Crystal & Space group & System & Method & Remark & Result & expt. \\
\hline
C6H6FNO & P21 & - & r2SCAN+D3(BJ) & - & cell volume per atom 10.2 Å^3/atom & - \\
triclinic CsRb$_3$Cd$_4$O$_2$Se$_4$ & P1 & - & r²SCAN & - & cell volume per atom 28.1 Å^3/atom & - \\
rhombohedral Cu$_8$In$_3$Sn & R3m & - & GGA-PBEsol & without LO-TO splitting & highest-frequency Γ mode without LO–TO splitting 296 cm^-1 & - \\
D023 MnPd$_3$ & - & -3% equibiaxial strain in (001) & r²SCAN & - & lattice parameter a 3.800 Å; c-axis lattice parameter 16.25 Å; crystallographic density D$_x$ 10.59 g/cm^3; average nearest-neighbor distance 2.687 Å; shortest center-to-vertex distance in the Mn coordination polyhedron 2.687 Å; largest Mn–ligand distance in the first coordination shell 2.800 Å & unstrained MnPd3 (I4/mmm): a = 3.913, c = 15.496 Å (diffraction) \\
rhombohedral NdMgPO & R$\bar{3}$m & ε$_{biax}$ = +1.6% in the (11$\bar{2}$0) plane, all other strains zero & GGA-PBEsol & - & total magnetic moment per atom 0.75 μ_B/atom & - \\
tetragonal ZrTiO$_4$ & I$\bar{4}$m2 & - & evGW@r2SCAN & - & computed energy gap 4.86 eV & ZrTiO4 (alloy, Pbcn): band gap 3.65 eV (diffuse reflectance at room temperature) \\
triclinic C$_{11}$H$_{15}$CuCl$_2$N$_2$O$_2$ & P1 & pressurized to 2 GPa & PET-MAD-S 1.6+D3(BJ) (machine-learned potential) & - & cell volume per atom 8.7 Å^3/atom & - \\
cubic SrCrF$_6$ & Fm$\bar{3}$m & - & GGA-PBEsol & - & cell volume per atom 18.7 Å^3/atom & SrCrF6 (R-3m): volume 12.52 Å³/atom (diffraction) \\